Simulation summary

formula & space group & case & functional & result & measured \\
\hline
tetragonal PrPt2Zn4 & P42/mnm, tetragonal & - & DFT-r2SCAN & modulus of elasticity in shear 28 GPa; E 79 GPa & - \\
Nb4SiC3 & P63/mmc & - & DFT-r2SCAN & average volume per atom 13 Å³/atom & - \\
cubic MgCd3O4 & P-43m, cubic & F in an interstitial position (F(i)) & r2SCAN, against HSE06's band edges & acceptor ionization energy 0.86 eV; energy separation between the deepest defect level and the nearest band edge 0.86 eV & - \\
Ca3WO6 & R-3 & - & r2SCAN+U & theoretical energy gap 3.9 eV & Ca3WO6 (P21/c): band gap 3.6 eV (powder, diffuse reflectance) \\
tetragonal BaMnCuAs2 & I-4m2, tetragonal & - & r2SCAN, for its lowest face & E_surf 0.59 J/m^2; work function Φ 3.67 eV & - \\
orthorhombic Ni5IrIn3Pb3 & Pmm2, orthorhombic & (100) face & BEEF-vdW, on RPBE's structures & H adsorption energy (BEEF-vdW) -0.51 eV; S adsorption energy (BEEF-vdW) -1.52 eV; BEEF-vdW adsorption energy difference (H minus S) 1.02 eV & - \\
tetragonal MgTaN2 & I41/amd, tetragonal & - & DFT-r2SCAN & modulus of elasticity in shear 192 GPa; E 464 GPa & - \\
cubic Fe10AlB3 & Fm-3m, cubic & (110) face & DFT-r2SCAN & surface energy σ 2.4 J/m^2 & - \\
orthorhombic Tl2HgTe2 & Pbam, orthorhombic & - & DFT-HSE06 & theoretical smallest direct band-gap energy Eg,dir 0.81 eV & - \\
monoclinic Be2Si2As3P & C2, monoclinic & substitutional Sn impurity at the As site (Sn(As)) & the study of a defect (r2SCAN, against HSE06's band edges) & defect formation energy at mid-gap under the most favorable growth conditions 1.68 eV & - \\
hexagonal SrRh3Ga2 & P6/mmm, hexagonal & - & DFT-r2SCAN & enthalpy of formation -0.7 eV per atom & - \\
orthorhombic ScHf2Sn & Cmcm, orthorhombic & - & DFT-r2SCAN & magnetic moment 0.0 Bohr magnetons per atom & - \\
hexagonal Hf2Ti3Ge3 & P63/mcm, hexagonal & - & DFT-r2SCAN & bulk modulus B0 131 GPa & - \\
triclinic Gd8Lu7ScO24 & P-1, triclinic & - & DFT-r2SCAN & enthalpy of formation -3.7 eV per atom & - \\
CdInAsTe & R3m & - & DFT-HSE06 & theoretical smallest direct band-gap energy Eg,dir 0.32 eV; theoretical band-gap energy (incl. SOC) 0.07 eV & - \\
monoclinic Bi4MgO9 & P2/c, monoclinic & - & DFT-r2SCAN & bulk modulus B0 91 GPa & - \\